Computed values

DFT-LDA run on CoGa4Al [I4/mcm] finished: density of states within about 0.4 eV of the Fermi level = 0.389 states/eV per atom
HSE06 hybrid DFT run on Ga6Al2N5P3 [Cm] finished: density of states within about 0.4 eV of the Fermi level = 0.018 states/eV per atom
DFT (PBEsol) run on Bi5S7 [C2/m, #12] finished: density of states within about 0.4 eV of the Fermi level = 0.305 states/eV per atom
WC run on GaFe2Ru [F-43m, #216] finished: density of states within about 0.4 eV of the Fermi level = 1.056 states/eV per atom, spin polarisation near the Fermi level = -1.53 %, largest spin moment on one atom = 2.603 μB
HSE06 hybrid DFT run on CoZr3Si3 [C2/m, #12], Hf_Zr (7-fold site), 1 in 18 finished: density of states within about 0.4 eV of the Fermi level = 0.373 states/eV per atom
mBEEF run on GaAlIn4As2Sb4 [C222, #21] finished: density of states within about 0.4 eV of the Fermi level = 0.405 states/eV per atom
GFN1-xTB (tight binding) run on SnSi6CGe6 [Cm], Bi substituting for Ge (site 6 of 6), 1 in 18 finished: density of states within about 0.4 eV of the Fermi level = 0.113 states/eV per atom
HSE06 hybrid DFT run on Ga4Zn3Ca2Si [C222, #21] finished: density of states within about 0.4 eV of the Fermi level = 0.205 states/eV per atom
r2SCAN+SOC run on TaNb4Si3 [C2/c], neutral Nb-on-Ta antisite, 32-atom cell finished: density of states within about 0.4 eV of the Fermi level = 0.511 states/eV per atom
AM05 run on Ir9Ta2Zr [P4/mmm, #123], Vac_Ir^{0} (site 4 of 4), 24-atom cell finished: density of states within about 0.4 eV of the Fermi level = 0.622 states/eV per atom
r2SCAN meta-GGA run on AlNb4C2P [P-6m2, #187], C_P^{0}, 32-atom cell finished: density of states within about 0.4 eV of the Fermi level = 0.373 states/eV per atom
r2SCAN+SOC run on AgNi15B8 [Imm2, #44] finished: density of states within about 0.4 eV of the Fermi level = 0.584 states/eV per atom
vdW-DF3-opt1 run on SnSi5C2Ge4 [P3m1], neutral Ge vacancy (site 3 of 4), 36-atom cell finished: density of states within about 0.4 eV of the Fermi level = 0.190 states/eV per atom
DFT-LDA run on Y5ScAl4 [P4/mmm] finished: density of states within about 0.4 eV of the Fermi level = 0.775 states/eV per atom
HSE03 run on ScYSe2 [P-3m1, #164], Vac_Se^{0}, 36-atom cell finished: density of states within about 0.4 eV of the Fermi level = 0.539 states/eV per atom
HSE06 hybrid DFT run on Ti2CSn [C2/m, #12] finished: density of states within about 0.4 eV of the Fermi level = 0.464 states/eV per atom, shear modulus (Hill average) = 68.78 GPa, Young's modulus (Hill average) = 177.9 GPa, Poisson's ratio (Hill average) = 0.293, longitudinal speed of sound in a polycrystal = 6.099 km/s, transverse speed of sound in a polycrystal = 3.297 km/s; vs experiment: Ti2CSn (P63/mmc): shear modulus 83.9 GPa, Young's modulus 207.4 GPa, Poisson's ratio 0.24
MS1 run on NbPd14Ag [P4/mmm], Pt substituting for Pd (site 1 of 5), 1 in 28 finished: density of states within about 0.4 eV of the Fermi level = 1.067 states/eV per atom
HSE06 hybrid DFT run on ZnTiSc2N [P2/m, #10], In_Zn, 1 in 6 finished: density of states within about 0.4 eV of the Fermi level = 0.367 states/eV per atom
DFT-LDA run on Bi2Pd4Ca [P4_2/mnm, #136], Hf_Ca, 1 in 4 finished: density of states within about 0.4 eV of the Fermi level = 0.526 states/eV per atom
MS0 run on GdMg3 [Fm-3m, #225], Vac_Mg^{0} (next to 4 Gd and 4 Mg), 32-atom cell (remark: not the ground state) finished: density of states within about 0.4 eV of the Fermi level = 0.515 states/eV per atom, spin polarisation near the Fermi level = 3.83 %, largest spin moment on one atom = 7.101 μB
DFT (PBEsol) run on CuZnAs [P63mc] finished: density of states within about 0.4 eV of the Fermi level = 0.118 states/eV per atom, shear modulus (Hill average) = 28.47 GPa, Young's modulus (Hill average) = 76.51 GPa, elastic constant C11 = 163.6 GPa, elastic constant C12 = 89.12 GPa, elastic constant C13 = 43.20 GPa
r2SCAN+SOC run on PdMg4Ba [Pmma, #51], Mg_Pd^{0}, 24-atom cell finished: density of states within about 0.4 eV of the Fermi level = 0.588 states/eV per atom
TM run on Ni5Pt3GeSi3 [Pm, #6], Vac_Pt^{0} (10-fold site), 24-atom cell finished: density of states within about 0.4 eV of the Fermi level = 0.271 states/eV per atom
HSE06 hybrid DFT run on Ca7Sr [Fm-3m, #225], Zr_Sr, 1 in 4 finished: density of states within about 0.4 eV of the Fermi level = 0.984 states/eV per atom